First-principles data

Experimentally, BaSnO3 (Pm-3m) has a volume of 13.87 Å³/atom (diffraction). We ran r²SCAN on cubic perovskite barium metastannate and found that its mean atomic volume is 14 Å³ per atom.